formula; space group; system; functional; remark; result; expt.
Zn3TiRh4; P4/mmm; on the lattice of Al3TiRh4; PET-OMAD-S (machine-learned potential); without LO-TO splitting; highest zone-center phonon frequency 271 cm-1; -
CsSrCO3F; P-6m2; +1.5% (11-20) biaxial strain; r2SCAN+D3(BJ)-ATM; without LO-TO splitting; highest zone-center phonon frequency 1451 cm-1; -
NaO2F2; C2/m; -; r2SCAN; -; formation energy -1.07 eV/atom; -
ZnBi2TiO6; R3; -; LDA+U; -; mean electron effective mass 0.86 m_e; -
ordered Zn0.2Hg0.8Se; I-4m2; keeping the CdHg4Se5 lattice; PBE0+SOC; -; computed band gap 0.55 eV; -
WGe2; I4/mmm; +1.5% uniaxial strain along [100], other dimensions held; HSE06; -; computed band gap 0.00 eV; -
K4Na2PAs; P-6m2; -; PBEsol; -; formation energy -0.32 eV/atom; -
MgCd2Sb2; P-3m1; keeping the MgCd2As2 lattice; r2SCAN; -; "mean distance to the nearest neighbour 2.798 Å; mean distance from the Sb site to its 7 nearest neighbours 2.828 Å"; -
ordered RbAu3Si0.5Ge0.5; R3m; -; SG4; -; formation energy -0.15 eV/atom; -
KAgSe; P63/mmc; -; LDA; doubtful: it includes the strain energy of another functional's geometry; formation energy -0.65 eV/atom; -
Cd2Zn2S3Se; R3m; -; r2SCAN+D4; -; formation energy -0.88 eV/atom; -
ordered FeCo2Al0.5Ga0.5C; I4/mmm; -; r2SCAN+rVV10; -; net magnetic moment 0.79 μB/atom; -
CrB-type YSi; -; -; r2SCAN+rVV10+SOC; -; "density of states within about 0.2 eV of the Fermi level 0.475 states/eV per atom; mean Fermi velocity 4.670 10⁵ m/s"; -
InVO4; I4_1/a; -; HISS; -; volume 10.7 Å³/atom; InVO4 (Cmcm): volume = 13.53 Å³/atom (diffraction)
CdZn6S7; R3m; -; PBE0; without LO-TO splitting; highest zone-center phonon frequency 348 cm-1; -
TiPdAuIn; F-43m; -; HISS+SOC; -; volume 16.9 Å³/atom; -
Mn3CoB2; Fmm2; -; SevenNet-0 (machine-learned potential); -; formation energy -0.38 eV/atom; -
ordered AlP0.5Sb0.5; Pmc2_1; +1% equibiaxial strain in (001), other strain components zero; PBE0; -; computed band gap 2.09 eV; -
In3BN2P2; P-4m2; +1.5% (001) biaxial strain; HISS+SOC; -; volume 16.6 Å³/atom; -
FeB; P-6m2; +2.25% equibiaxial strain in (11-20), other strain components zero; r2SCAN; -; "density of states within about 0.2 eV of the Fermi level 0.434 states/eV per atom; mean Fermi velocity 3.697 10⁵ m/s; energy relative to the unstrained cell 18.80 meV/atom; mean in-plane stress, positive in tension 15.82 GPa"; -
ScPtNiIn; I-4m2; -; optPBE-vdW; -; volume 17.0 Å³/atom; -
AuLiCuPSe4; I-4; -; PBEsol+D4; -; formation energy -0.23 eV/atom; -
In3AlBi4; R3m; -; PET-OMAD-S (machine-learned potential); -; lowest optical phonon at the zone centre (negative if imaginary) 22.36 cm⁻¹; -
LaMn2Ge2N; Cmmm; -; PBEsol; -; volume 14.7 Å³/atom; -